Computed values

| compound | space group | system | experimental value | functional | remark | result |
|---|---|---|---|---|---|---|
| ZrGeSiO6 | P2 | at 10 GPa | - | GGA-PBE | - | atomic volume 16.7 Å³/atom |
| cubic perovskite CsHgF3 | Pm-3m | +2.4% biaxial strain in the (001) plane | - | r²SCAN | - | theoretical energy gap 0.97 eV |
| VNb4N5 | R-3m | - | - | SCAN | doubtful: it includes the strain energy of another functional's geometry | ΔEf -1.11 eV per atom |
| K2As2SnS6 | P-3 | uniaxial strain ∥ [11-20]: +0.75% | unstrained K2As2SnS6 (P-3): volume = 25.59 Å³/atom (293 K, diffraction) | GGA-PBEsol | - | atomic volume 25.3 Å³/atom |